DFT results

Within SevenNet-0 (machine-learned potential), PbCoF4 (space group C2/m) is found to have a min. optical phonon freq. at Γ (imag. as negative) of 40.25 cm^-1.
Within TASK, Sr2CdO3 (space group I4/mmm, no. 139) (remark: doubtful) is found to have a harmonic mean of the directional hole effective masses of 1.347 m₀.
CsCuC2 (space group P4/mmm) was studied in MGGAC, where its electron band mass equals 0.47 m₀.
CsLiInBi (space group R3m) was studied in PET-OMAD-S (machine-learned potential), where its min. optical phonon freq. at Γ (imag. as negative) equals 46.68 cm^-1.
Bi2ScSbTe6 (space group Pm, no. 6) was studied in rVV10, where its calculated min. direct gap equals 0.665 eV.
Al4SeS3 (space group Cm) was studied in PET-MAD-S 1.6+D3(BJ) (machine-learned potential), where its mean atomic volume equals 22.6 Å³ per atom.
Within DFT (PBEsol), wurtzite CdTe (space group P6_3mc, no. 186) ((10-10) plane strained biaxially by +1.6%, remaining dimensions unchanged) is found to have a calculated min. direct gap of 0.572 eV. As measured, CdTe (P63mc) has a band gap of 1.47 eV (film, UV-Vis absorption).
Fe6AlSnC2 (space group Fm-3m, no. 225) was studied in MACE-MPA-0 (machine-learned potential), where its bulk modulus K equals 201 GPa.
Within DFT (PBEsol), Ta2Ni5Pd5 (space group Pmmm, no. 47) is found to have an optical reflectance for 589 nm light of 60.25 %, a n at 589 nm of 3.913, an extinction coefficient at 589 nm of 3.903, a n at 193 nm of 1.120 and an extinction coefficient at 193 nm of 2.123.
C10H10Cl2CdN6O2 (space group P-1) (+1.2% biaxial strain in the (001) plane) was studied in HSE06+D3, where its calculated min. direct gap equals 3.991 eV.
Ba2CaNb3O9 (space group P-3m1, no. 164) was studied in MACE-MPA-0 (machine-learned potential) (remark: without LO-TO splitting), where its maximum zone-center phonon frequency (no LO-TO splitting) equals 598 cm^-1.
WHf2O6 (space group C2, no. 5) was studied in r2SCAN meta-GGA (remark: doubtful: it includes the strain energy of another functional's geometry), where its ΔHf equals -2.72 eV/atom.